First-principles data

Crystal  Space group  Method  Remark  Result  experiment
CrO₅S  C2/c  r2SCAN+rVV10  the magnetic order is undecided  largest local moment 1.71 μ_B; μ_0M_s 0.30 T; abs((N_↑ − N_↓)/(N_↑ + N_↓)) at EF 100 %; ferromagnetic stabilization energy relative to the lowest competing magnetic order 1 meV per magnetic atom  -
Fe₂MnBaO₆  C2/m  GGA-PBE  -  largest local moment 3.60 μ_B; μ_0M_s 0.25 T; ferromagnetic stabilization energy relative to the lowest competing magnetic order -138 meV per magnetic atom  -
EuPdGa  Pnma  r²SCAN  -  largest local moment 6.75 μ_B; μ_0M_s 0.00 T; abs((N_↑ − N_↓)/(N_↑ + N_↓)) at EF 0.0 %; ferromagnetic stabilization energy relative to the lowest competing magnetic order -2 meV per magnetic atom  -
UCu2P2  P-3m1  r²SCAN  -  largest local moment 1.99 μ_B; μ_0M_s 0.00 T; abs((N_↑ − N_↓)/(N_↑ + N_↓)) at EF 0.0 %; ferromagnetic stabilization energy relative to the lowest competing magnetic order -14 meV per magnetic atom  ordered moment = 2 μB (for U)
FeClF₂  P4₂/mnm  r²SCAN  -  largest local moment 3.89 μ_B; μ_0M_s 0.00 T; ferromagnetic stabilization energy relative to the lowest competing magnetic order -115 meV per magnetic atom  -
MoCrLi₂O₄  Pmc2₁  r²SCAN  the magnetic order is undecided  largest local moment 1.95 μ_B; μ_0M_s 0.00 T; abs((N_↑ − N_↓)/(N_↑ + N_↓)) at EF 0.0 %  -
ZrMnCsAsS₂  Cmcm  r2SCAN+rVV10  -  largest local moment 3.68 μ_B; μ_0M_s 0.00 T; ferromagnetic stabilization energy relative to the lowest competing magnetic order -166.6 meV per magnetic atom  -
VFe₂O₄F₂  P2₁  r2SCAN+U  -  largest local moment 3.93 μ_B; μ_0M_s 0.12 T; ferromagnetic stabilization energy relative to the lowest competing magnetic order -124.2 meV per magnetic atom  -